First-principles data

Calculations on the (100) surface of WGeSi in I4mm (4.9 Å film) with DFT (PBE) yield a surface energy of 2.06 J m⁻².
With DFT (PBE), we obtain for hcp Ag (0001) (film 7.1 angstroms in thickness) (remark: doubtful: it includes the strain energy of another functional's geometry) a surface energy of 0.74 J m⁻². In the lab, Ag (Fm-3m) shows a mean surface energy of 1.13 J/m² (solid-vapor interface).
Calculations on α-CaF2 with DFT (PBE) yield an a-axis lattice constant of 5.511 Å. Experimentally, it has a = 5.463 Å.
With DFT (PBEsol), we obtain for 211 MAX phase V2AlC (10-10) (film 5.0 angstroms in thickness) a calculated energy gap of 0.00 eV. In the lab, bulk V2AlC (MAX phase, P63/mmc) shows a band gap of 0 eV (a metal, no gap).
Calculations on a two-dimensional crystal of ordered HfS1.25Se0.75 in Cm (1L) with vdW-DF-cx yield an E_vac − E_VBM of 6.09 eV.
With DFT (PBEsol), we obtain for LiGaO2 in P41212 an a-axis lattice constant of 5.300 Å, a lattice parameter c of 6.386 Å, a mass density of 4.023 g/cm^3, a mean NN distance of 1.863 Å and a closest atom–atom distance of 1.839 Å. In experiments on LiGaO2 (orthorhombic, point group mm2, Pna21), the density is 4.187 g/cm³ (single crystal).
Calculations on a sheet of Bi4Sb2Te9 in C2/m (2 layers) with PBE+D3(BJ) yield an E_vac − E_VBM of 4.86 eV.
Calculations on a sheet of TaMoSe4 in Cm (1 layer) with r2SCAN+D3(BJ) yield an enthalpy of formation of -0.73 eV atom⁻¹.
With DFT-LDA, we obtain for a two-dimensional crystal of In5GaSe5S in Cm (thickness of 2 layers) (remark: doubtful) an E_vac − E_VBM of 5.67 eV.
With HSE06@PBE, we obtain for a sheet of MoSeTe in P63mc (3 layers) (remark: doubtful: the step to a band edge, which was taken from another method's bands, may not hold here) a calculated energy gap of 0.69 eV.
Calculations on the neutral point defect V_Se in a sheet of WSeTe (36-atom supercell) with DFT (PBEsol) yield a vertical distance between the top and bottom atoms of 3.705 Å, a mean outward relaxation of the nearest neighbours around the defect of -0.074 Å and a maximum host-atom displacement Δr_max of 0.186 Å.
Calculations on the (001) surface of rutile CrO2 in P42/mnm (5.8 Å film) with DFT (r2SCAN) yield a highest spin magnetic moment among all atomic sites of 2.770 μB.
With DFT (PBE), we obtain for ordered In0.5Ga0.25Al0.25Sb in Pm an a-axis lattice constant of 7.861 Å, a b-axis lattice constant of 4.551 Å and a lattice parameter c of 7.882 Å.
With DFT (r2SCAN), we obtain for ordered Sc0.8In0.2N (010) in Immm (film 4.5 angstroms in thickness) a mean NN distance of 2.169 Å, a film thickness measured between the outermost atomic centers of 2.441 Å and a closest atom–atom distance of 2.116 Å.
Calculations on MgZn2S3 (010) in Cm (film 11.5 angstroms in thickness) with optB88-vdW yield a surface energy of 0.74 J m⁻².
Calculations on Sc5InN6 in Cmmm with DFT (PBE) yield a lowest zone-center optical phonon frequency (negative if imaginary) of 145.3 1/cm.
With DFT (PBEsol), we obtain for Ca2AsBr in P3m1 a maximum phonon frequency at Γ (simulation cell) of 241.7 1/cm.
Calculations on ordered NaTa0.5Nb0.5O3 in P4/mmm with MACE-MPA-0 (machine-learned potential) yield a Voigt–Reuss–Hill shear modulus of 99.75 GPa, a Hill-averaged Young's modulus of 253.1 GPa, a c11 of 307.6 GPa, a c12 of 162.3 GPa, a c13 of 77.02 GPa and a c33 of 392.4 GPa.
With PBE+rVV10L, we obtain for Sc4PdPtCd2Zn4 in Cm (remark: doubtful: it includes the strain energy of another functional's geometry) a ΔH_mix relative to Sc2PtCdZn2 (Amm2) and Sc2PdCdZn2 (Amm2) of 0.256 meV/atom.
Calculations on the neutral point defect Ba_Sr (next to 4 Ba and 4 Sr) in ordered Ba0.25Sr0.75 in Fm-3m (32-atom supercell) with DFT (r2SCAN) yield an electronic DOS in a window of about ±0.4 eV centered on the Fermi energy of 1.403 states/eV per atom.
With PET-OMAD-S (machine-learned potential), we obtain for the neutral point defect Li_i in LiAu2 in P-3m1 (+1.2% equibiaxial strain in (0001) ∥ cubic {111}, supercell size: 27 atoms, μ at the Li-rich limit) a formation energy of 0.91 eV.
With DFT (PBEsol), we obtain for the (100) surface of orthorhombic OsB2 in Pmmn (4.3 Å film) a calculated energy gap of 0.00 eV. Measurements on bulk OsB2 (orthorhombic, Pmmn) find a band gap of 0 eV (metallic, no gap).
Calculations on α-quartz SiO2 (0001) (film 7.3 angstroms in thickness) with LAK yield a calculated smallest valence-to-conduction band gap at the same k-point of 4.357 eV. In experiments on bulk SiO2 (P42/mnm), the optical gap is 8.75 eV (single crystal, 290 K, optical absorption threshold).
Calculations on InGaNAs (11-20) in P3m1 (film 3.7 angstroms in thickness) with DFT (PBE) yield an E_vac − E_CBM of 3.81 eV.
With DFT (r2SCAN), we obtain for In2Ga2P3Bi in Cm a calculated energy gap of 0.00 eV.
Calculations on CsMgCl3 (10-10) in P63/mmc (film 6.2 angstroms in thickness) with DFT-LDA yield a calculated smallest valence-to-conduction band gap at the same k-point of 5.717 eV. As measured, bulk CsMgCl3 (P63/mmc) has a band gap of 8.5 eV.
With DFT (PBE), we obtain for CaPd5 in P6/mmm an a-axis lattice constant of 5.344 Å, a lattice parameter c of 4.463 Å, a mass density of 8.609 g/cm^3, a mean NN distance of 2.754 Å and a mean bond length at the Pd site for 6-fold coordination of 2.696 Å. In the lab, CaPd5 (P6/mmm) shows a = 5.147, c = 4.224 Å (diffraction).
With MACE-MPA-0 (machine-learned potential), we obtain for RuSe2 in Pnnm a V/N of 18.9 Å³/atom. Experimentally, RuSe2 (Pa-3) has a volume of 17.42 Å³/atom (diffraction).
With DFT (PBEsol), we obtain for Al (001) (film 10.0 angstroms in thickness) a mean NN distance of 2.832 Å, a film thickness measured between the outermost atomic centers of 8.071 Å and a closest atom–atom distance of 2.829 Å.
With DFT-LDA, we obtain for the (110) surface of FeGa in Pm-3m (8.1 Å film) (remark: doubtful: it includes the strain energy of another functional's geometry) a surface energy of 2.14 J m⁻².
Calculations on the neutral point defect V_Sc in C15 ScIr2 (24-atom simulation cell, Ir-rich chemical potentials) with PET-OMat-S (machine-learned potential) yield a formation energy of 1.45 eV.
Calculations on ordered ScIn0.5Ga0.5O3 in R3 with DFT (r2SCAN) (remark: doubtful) yield a m_h* (harmonic average over directions) of 2.193 m₀.